crystal, symmetry, system, theory, remark, V/N [Å³/atom], measured
InLa5, #123, -, GGA-PBEsol, -, 32.5, -
ZnK2MgH6, #225, -, r²SCAN+D4, -, 11.7, -
Ru4WTi3, #47, -, GGA-PBEsol, -, 14.3, -
WO2Cl2, #26, -, r²SCAN+rVV10, -, 23.5, -
Al4AsSbBi2, #10, at a pressure of 2 GPa, HSE, -, 22.5, -
MgSiN2, #166, -, GGA-PBEsol, -, 13.0, -
GaBP2, #115, at a pressure of 8 GPa, HSE, -, 14.7, -
SnNa2MgTe4, #82, -, HISS+SOC, doubtful: it relaxed to a cell whose proportions differ from the given one's by over 8%, 37.6, -
SC16 GaAs, -, (111) plane strained biaxially by +0.75%, r²SCAN, -, 21.3, unstrained GaAs (F-43m): volume = 22.59 Å³/atom (diffraction)
α-GeSe, -, (001) plane strained biaxially by -1%, r²SCAN+rVV10, -, 23.5, unstrained GeSe (Pnma): volume = 22.91 Å³/atom (diffraction)
ZrSrN2, #129, -, CHGNet 0.3.0+D3(BJ) (machine-learned potential), -, 16.9, -
HgMg3O4, #215, -, SevenNet-0 (machine-learned potential), -, 13.8, -
kesterite Cu2ZnSnSe4, I-4, -2% uniaxial strain along [001], PET-OMAD-S (machine-learned potential), -, 22.5, unstrained Cu2ZnSnSe4 (I-42m): volume = 22.93 Å³/atom (diffraction)
Zn2BeCaO4, #121, -, r²SCAN, doubtful: it relaxed to a cell whose proportions differ from the given one's by over 8%, 10.7, -
ZnSiN2, #166, at a pressure of 6 GPa, GGA-PBEsol, -, 8.4, -
ZnPt2Au, #119, -, HSE, -, 15.5, -
half-Heusler BiCaAu, -, -, HSEsol, -, 26.5, volume = 26.80 Å³/atom (diffraction)
Ga2Au2Te3Se, #5, (001) plane strained biaxially by -3.6%, SevenNet-l3i5 (machine-learned potential), -, 29.3, -
Ga6AuLa, #123, -, PET-OMAD-S (machine-learned potential), -, 19.4, -
AsPTe3, #10, -, HSE06+D3(BJ), -, 24.9, -
LuSi2TaO8, #82, -, r²SCAN+rVV10, -, 9.7, -
ZrSn2S3Se3, P3m1, -0.5% biaxial strain in the (0001) plane, HSE06+D3(BJ), -, 22.9, -
MgRh2Li, #225, -, GGA-PBEsol, -, 13.5, -
RbTlS, R3m, -, LDA, -, 31.5, -